Simulation summary

When the (110) surface of Cs2SiF6 [Fm-3m] (9.4 Å film) is calculated with PET-MAD-S 1.6 (machine-learned potential), the surface energy per unit area is 0.21 J m⁻². When a (001) slab of tetragonal AlLiO2 [#92] (11.0 Å slab) is calculated with PBEsol, the electron affinity (EA) is 2.49 eV. We ran PBE+D3(BJ) on a sheet of Tl2O [R-3m] (2 layers) and found that its IP is 4.70 eV. We ran HSE06 on the (110) surface of zinc-blende SiGe [F-43m] (5.9 Å film, hydrogen-capped) and found that its IP is 5.13 eV. We ran PBEsol on neutral antisite cobalt on the silicon sublattice (Co_Si) (next to 2 Co and 2 Ni) in orthorhombic NiCo3Si8 [#65] (supercell size: 24 atoms) and found that its mean outward relaxation of the nearest neighbours around the defect is 0.015 angstrom and its maximum atomic displacement in the host lattice is 0.043 angstrom. When Ge2Si5 [Imm2] is calculated with r²SCAN, the calculated largest gap near EF is 0.627 eV and the calculated energy of the lowest unoccupied state relative to the highest occupied state is 0.627 eV. We ran PBEsol on monoclinic TaFeO4 [#12] and found that its atomic volume is 12.8 Å3/atom. When monoclinic Ga3InAs4 [#8] is calculated with PBE, the calculated band gap is 0.00 eV. In the lab, In0.25Ga0.75As (alloy, F-43m) shows a band gap of 1.18 eV (film, strained on GaAs, optical measurement). When a freestanding sheet of HfSSe is calculated with PBE, the electron affinity (EA) is 4.98 eV. When orthorhombic NbTaV2O8 [#21] is calculated with r²SCAN (remark: doubtful: it includes the strain energy of another functional's geometry), the ΔH_mix relative to VNbO4 (I-4m2) and VTaO4 (I-4m2) is 1.915 meV per atom. When a freestanding sheet of trigonal PtS2 [#164] (5L) is calculated with HSEsol, the electron affinity (EA) is 4.98 eV. When monoclinic Ga2In3AlP2Sb4 [#5] is calculated with PBEsol, the atomic volume is 28.4 Å3/atom. We ran r2SCAN+rVV10 on neutral antisite vanadium on the tungsten sublattice (site 2 of 2) in orthorhombic NbW2VS8 [#25] (24-atom cell, chemical potentials of the pure elements) (remark: doubtful: it includes the strain energy of another functional's geometry) and found that its ΔEf is -0.23 eV. We ran PBE+D3 on a (010) slab of orthorhombic AlGa2Sb3 [#44] (19.5 Å slab) and found that its IP is 4.56 eV. When Sb4SeS3I4 [Pm] is calculated with PET-MAD-S 1.6+D3(BJ) (machine-learned potential), the B0 is 21 GPa. When cubic Bi3Fe4V4As [#215] is calculated with r²SCAN, the theoretical density is 9.671 g/cm3, the average nearest-neighbor distance is 2.474 angstrom, the unit cell dimension a is 5.788 angstrom, the mean separation ⟨d⟩ between arsenic and its 4 closest neighbors is 2.407 angstrom and the mean separation ⟨d⟩ between bismuth and its 4 closest neighbors is 2.541 angstrom. We ran BLYP on a (001) slab of MnP-type PtSi (8.9 Å slab) (remark: doubtful: it includes the strain energy of another functional's geometry) and found that its surface energy per unit area is 0.91 J m⁻². We ran PET-MAD-S 1.6 (machine-learned potential) on the (010) surface of TiNbCN [C2/m] (4.6 Å film) and found that its surface energy per unit area is 3.39 J m⁻². When the (001) surface of CsGaS2-mC16 [C2/c] (11.0 Å film) is calculated with revPBE+D3(BJ), the calculated band gap is 2.90 eV. We ran SevenNet-l3i5 (machine-learned potential) on Ag substituting for Hg (8-fold site) in Li4MgHg2Ge [R3m] (1 in 8) and found that its substitution energy is 0.15 eV. We ran optB88-vdW on Cs2CoNiCl6 [P-3m1] (remark: doubtful: it includes the strain energy of another functional's geometry) and found that its formation energy from the elements is -1.45 eV per atom. We ran BLYP on a (11-20) slab of rhombohedral AgMg [#166] (7.5 Å slab) and found that its density of states within about 0.2 eV of the Fermi energy is 0.411 states/eV per atom. We ran PBE on a (11-20) slab of rhombohedral CaCN2 [#166] (5.6 Å slab) and found that its surface energy per unit area is 0.66 J m⁻². When a neutral vacant titanium site (Va_Ti) in half-Heusler CoTiSb (24-atom cell, chemical potentials of the pure elements) is calculated with PBEsol, the ΔEf is 4.05 eV. When a neutral vacant barium site (Va_Ba) (site 2 of 2) in four-layer hexagonal RuBaO3 (supercell size: 40 atoms) is calculated with PBEsol (remark: doubtful), the density of states within about 0.4 eV of the Fermi energy is 0.590 states/eV per atom. We ran LAK on NaIn [Pm-3m] and found that its atomic volume is 27.4 Å3/atom. Measurements on NaIn (Fd-3m) find a volume of 24.63 Å³/atom (diffraction). We ran SevenNet-l3i5 (machine-learned potential) on a (100) slab of tetragonal NiCoHfSi2 [#119] (7.4 Å slab) (remark: doubtful: the cells may differ in a second way, such as a distortion that only some of them made, so their differences needn't come from the stated change) and found that its surface energy per unit area is 1.87 J m⁻². When orthorhombic Mg3AsP [#67] is calculated with PW91, the atomic volume is 22.8 Å3/atom. We ran r²SCAN on a (100) slab of orthorhombic FeCo [#65] (5.6 Å slab) and found that its E_vac − EF is 3.91 eV. We ran WC on a (10-10) slab of hexagonal ZnCo [#194] (6.8 Å slab) (remark: doubtful: it includes the strain energy of another functional's geometry) and found that its surface energy per unit area is 1.83 J m⁻². When Sb2STe2 [R3m] is calculated with PBE+D3(BJ), the unit cell dimension a is 4.142 angstrom and the lattice constant c is 29.01 angstrom. We ran PBE on substitutional calcium on the yttrium site (Ca_Y) (site 1 of 2) in orthorhombic ZrHfY4O10 [#38] (1-in-8 replacement) and found that its unit cell dimension a is 10.90 angstrom, its b is 4.132 angstrom, its lattice constant c is 11.25 angstrom, its average distance from the impurity site to the 6 nearest atoms is 2.353 angstrom and its atomic volume change ΔΩ/Ω0 is 0.485 %.